PET-OMat-S (machine-learned potential) run on Rb2KVF6 (space group Fm-3m), -1.2% uniaxial strain along [111] finished: volume = 19 Å³/atom [expt.: unstrained Rb2KVF6 (Fm-3m): volume 17.36 Å³/atom (diffraction)]
DFT-PBEsol run on barium titanium trisulfide (space group P6_3/mmc) finished: volume = 22 Å³/atom [expt.: volume 22.92 Å³/atom (diffraction)]